At the DFT-r2SCAN level, Co3MoN4 (space group P-43m) shows an E_form of -0.1 eV/atom.
According to AFQMC on cohesion (with the RPA's size correction), KMoAsS (space group R3m) has an E_coh (AFQMC) of 4.12 eV/atom and a relative correlation contribution to the cohesive energy of 79 %.
At the DFT-r2SCAN level, IrCo3O6 (space group Ia-3, #206) (remark: the magnetic order is undecided) shows a maximum on-site magnetic moment of 2.06 μ_B, a saturation magnetic polarisation J_s of 0.00 T, a Fermi-level spin polarization magnitude of 0.00 % and an E(lowest non-FM order) − E(FM) of -4.7 meV per magnetic atom.
At the r²SCAN+rVV10 level, Cu3Pd(P2O7)2 (space group P1) shows a V/N of 11 Å^3/atom.
At the r²SCAN+rVV10 level, LaGa2P3 (space group P21/m) shows an E_form of -0.8 eV/atom.
According to DFT-PBEsol, MoNb4As4 (space group I4/m, #87) has a V/N of 18 Å^3/atom.
At the DFT-HSE06 level, ordered GaAs0.6P0.4 (space group C2, #5) shows a computed band-gap energy of 1.8 eV. Experiment gives GaAs0.6P0.4 (alloy, F-43m) a band gap of 1.91 eV (300 K).
According to r²SCAN+rVV10, Ta2O4Se (space group I41/amd, #141) (without spin polarization) has a V/N of 14 Å^3/atom.
At the r²SCAN+rVV10 level, YYbI5 (space group Cmcm, #63) shows a V/N of 38 Å^3/atom.
At the DFT-r2SCAN level, KCs5AsI3 (space group Amm2, #38) shows a D_calc of 3.27 g cm⁻³, a ΔE vs. competing phases of 64 meV/atom and an atomization energy per atom of 2.28 eV/atom.
According to DFT-r2SCAN, Ni4Fe3MgSb4 (space group P-43m, #215) has a shear modulus of elasticity of 48 GPa and a modulus of elasticity of 128 GPa.
At the r²SCAN+U level, Mg2FeV4O2(PO4)4(OH)2 (space group P-1) shows a V/N of 11 Å^3/atom.
At the DFT-r2SCAN level, Y4O5 (space group P-3m1) shows an E_form of -3.5 eV/atom.
According to DFT-r2SCAN, RhAlBaO4 (space group P4/nmm, #129) has an E_form of -2.3 eV/atom.
According to DFT-r2SCAN, ScMo3Mn2Ru6Ga4 (space group R-3m) has a magnetization M of 0.0 Bohr magnetons per atom.
According to DFT-r2SCAN, NaGaH4 (sodium gallium hydride) (space group Cmcm, #63) has a D_calc of 2.06 g cm⁻³, a ΔE vs. competing phases of -17 meV/atom and an atomization energy per atom of 2.37 eV/atom.
At the DFT-r2SCAN level, the (210) surface of ScFe2 (space group Fd-3m) shows an E_vac − E_F of 3.6 eV.
At the DFT-r2SCAN level, CrTi3C (space group C2/m, #12) shows a D_calc of 4.75 g cm⁻³, a ΔE vs. competing phases of 130 meV/atom, an atomization energy per atom of 5.35 eV/atom and a Fermi-level density of states of 0.68 per eV per atom.
According to DFT-r2SCAN, InScS2 (space group P63/mmc, #194) has a magnetization M of 0.0 Bohr magnetons per atom.
At the DFT-r2SCAN level, Ga5Cu3Ba (space group R-3m, #166) shows an E_form of -0.2 eV/atom.
According to r²SCAN+rVV10, MoZrO5 (space group P-1, #2) has an E_form of -2.8 eV/atom.
According to r²SCAN+rVV10, SbF3 (antimony trifluoride) (space group Ama2, #40) has a D_calc of 4.78 g cm⁻³ and an atomization energy per atom of 3.87 eV/atom. Experiment gives SbF3 (Ama2) a density of 4.379 g/cm³ (orthorhombic, 294 K) and a cohesive energy of 3.66 eV per atom (heats of formation).
According to DFT-r2SCAN, Zn2Ag2O5 (space group C2, #5) has a D_calc of 5.76 g cm⁻³, a ΔE vs. competing phases of 30 meV/atom, an atomization energy per atom of 3.31 eV/atom and a Fermi-level density of states of 0.16 per eV per atom.
At the DFT-r2SCAN level, Mn3Ta2Zr2 (space group P6/mmm, #191) shows a D_calc of 9.73 g cm⁻³, a ΔE vs. competing phases of 23 meV/atom, an atomization energy per atom of 5.37 eV/atom and a Fermi-level density of states of 0.64 per eV per atom.
According to DFT-r2SCAN, SrTcO3 (space group Cmc21) has a D_calc of 6.01 g cm⁻³, a ΔE vs. competing phases of 51 meV/atom and an atomization energy per atom of 5.69 eV/atom.
At the DFT-HSE06 level, TaTiBO6 (space group P-421m, #113) shows a computed E_g^dir of 3.60 eV and a computed band gap with SOC of 3.39 eV.
At the DFT-r2SCAN level, Cu15O12(AsO4)2 (space group P1) shows a shear modulus of elasticity of 28 GPa and a modulus of elasticity of 78 GPa.
According to r²SCAN+rVV10, CrPS4 (space group C2/m) has a shear modulus of elasticity of 21 GPa and a modulus of elasticity of 52 GPa.
According to DFT-r2SCAN, ZrSc3N (space group C2/m, #12) has a D_calc of 4.18 g cm⁻³, a ΔE vs. competing phases of 30 meV/atom, an atomization energy per atom of 5.37 eV/atom and a Fermi-level density of states of 0.60 per eV per atom.
According to DFT-r2SCAN, PtNi2Fe4 (space group P4/mmm, #123) has an E_form of -0.2 eV/atom.
According to r²SCAN+rVV10, a (110)-oriented GaZn2AgS4 surface (space group Pmn21, #31) has a surface energy of 0.5 J m⁻².
According to DFT-r2SCAN, a (001)-oriented MnVLu2C3 surface (space group Cm, #8) has a surface energy of 1.7 J m⁻².